Simulation summary

## ordered Sn$_{0.5}$Si$_{0.5}$O$_{2}$ (P2$_{1}$), Sn-site Bi (BiSn), sublattice concentration 1/4
HSE06@PBE results
calculated widest gap near the Fermi level: 2.120 eV
calculated gap between filled and empty levels: 1.120 eV
net spin moment of the cell: 1 μB
largest spin moment on one atom: 0.136 μB

## MoP (P3m1), Te substituting for P, under -0.8% of biaxial strain in the (0001) plane, 1 in 18
rSCAN results
remark: doubtful: it includes the strain energy of another functional's geometry
substitution energy: 3.38 eV

## 1T-HfSe2 (P-3m1), sheet, 4 layers
LDA results
electron affinity: 5.39 eV

## HfSnS2Se2 (P2/m), neutral S-on-Sn antisite, 24-atom cell, from the pure elements
PET-MAD-S 1.6+D3(BJ) (machine-learned potential) results
formation energy: 2.85 eV

## spinel CdCr$_{2}$O$_{4}$ (Fd$\bar{3}$m), Cd-site Ga (GaCd), sublattice concentration 1/4
r²SCAN results
substitution energy: 0.14 eV

## ordered WS$_{0.5}$Se$_{1.5}$ (P3m1), neutral vacancy on the W sublattice (VW) (next to 3 S and 3 Se), 24-atom cell, μ$_{i}$ = μ$_{i}$(pure element)
PBE+D3(BJ) results
formation energy: 5.33 eV

## MgZn$_{2}$O$_{3}$ (I$\bar{4}$m2), Mg-site Cu (CuMg), sublattice concentration 1/5
PBE results
net spin moment of the cell: 1 μB
largest spin moment on one atom: 0.548 μB

## IrNiCuAl$_{3}$ (P4mm)
SevenNet-0 (machine-learned potential) results
remark: doubtful: it relaxed to a cell whose proportions differ from the given one's by over 8%
lowest optical phonon at the zone centre (negative if imaginary): 61.99 cm⁻¹

## Ba$_{2}$CaNBi (P4/mmm)
PBEsol results
formation energy: -0.85 eV/atom

## Li4TaBiNbVO12 (R3)
PW91 results
calculated band gap: 1.52 eV

## ordered WSe$_{1.5}$Te$_{0.5}$ (C2/m), ultrathin sheet, N = 2 layers
PBE results
electron affinity: 3.84 eV

## (100) LaSn$_{2}$ surface (Cmmm), slab thickness = 4.5 Å
revPBE results
density of states within about 0.2 eV of the Fermi level: 0.822 states/eV per atom

## Hf$_{2}$TiN$_{3}$ (Immm)
r²SCAN results
remark: doubtful: it includes the strain energy of another functional's geometry
formation energy: -1.97 eV/atom

## YPtBi (F$\bar{4}$3m)
PBEsol results
remark: doubtful: it includes the strain energy of another functional's geometry
formation energy: -1.05 eV/atom

## PbTiBr6 (R3), sheet, 1 layer
PBE+D3(BJ) results
cleavage energy: 0.21 J/m2

## ordered Sn$_{0.5}$Ge$_{0.4}$Si$_{0.1}$ (Cm), Sn-site Ga (GaSn) (site 3 of 5), sublattice concentration 1/15
PBEsol results
density of states within about 0.4 eV of the Fermi level: 0.110 states/eV per atom

## ordered Ti$_{0.5}$Zr$_{0.5}$, thin film exposing the (100) face, approximately 8 Å in thickness, {11-20}-oriented in the parent hexagonal frame, niobium in place of the outermost titanium
RPBE results
work function: 3.29 eV

## GaAlO$_{3}$ (R32)
RPBE results
volume: 9.7 Å³/atom

## MnNiF4 (Cmmm), neutral Mn vacancy, 24-atom cell
PBEsol results
net spin moment of the cell: 5 μB
largest spin moment on one atom: 3.922 μB

## Ga4AlP2As3 (Cm), Se substituting for As (site 2 of 3), 1 in 9
r2SCAN+D3(BJ) results
remark: doubtful: it includes the strain energy of another functional's geometry
substitution energy: 0.70 eV

## LiAg7 (Fm-3m), In substituting for Ag (next to 12 Ag), 3.57% In
LDA results
density of states within about 0.4 eV of the Fermi level: 0.274 states/eV per atom

## TiSi$_{3}$C$_{4}$ (P3m1), Si-site Al (AlSi) (site 1 of 3), sublattice concentration 1/12
LDA results
remark: doubtful: it includes the strain energy of another functional's geometry
substitution energy: 1.73 eV

## (11$\bar{2}$0) Pb$_{4}$SnSe$_{3}$Te$_{2}$ surface (R3m), slab thickness = 4.5 Å
PBE results
electron affinity: 3.49 eV

## GaAlN2 (P3m1), (11-20) surface, 6.3 Å film
PBE+D3(BJ) results
electron affinity: 3.56 eV

## (010) h-TiAl$_{2}$ surface, slab thickness = 6.0 Å
PBEsol results
mean distance to the nearest neighbour: 2.722 Å
distance between the film's outermost nuclei: 4.204 Å
shortest distance between two atoms: 2.677 Å

## (101) Ni$_{2}$B surface (I4/mcm), slab thickness = 8.0 Å
vdW-DF2 results
work function: 4.89 eV

## (100) Pb$_{2}$SnSeTe$_{2}$ surface (Imm2), slab thickness = 4.4 Å
PET-OMat-S (machine-learned potential) results
surface energy: 0.15 J/m2

## Fe2CoNi (P4/mmm), (110) surface, 6.1 Å film
WC results
work function: 4.77 eV

## Mg5CdS6 (P31m)
PBEsol+D3 results
volume: 22.9 Å³/atom

## (110) CsCl-type MgRh surface, slab thickness = 10.9 Å
PW91 results
remark: doubtful: it includes the strain energy of another functional's geometry
surface energy: 1.51 J/m2

## ordered PbS$_{0.5}$Se$_{0.5}$ (R$\bar{3}$m)
HSE06 results
calculated smallest direct gap: 0.936 eV
expt.: PbS0.5Se0.5 (alloy, Fm-3m): band gap = 0.33 eV (300 K)

## WP2 (Cmc21), S substituting for P (4-fold site), 1 in 24
r2SCAN+SOC results
density of states within about 0.4 eV of the Fermi level: 0.158 states/eV per atom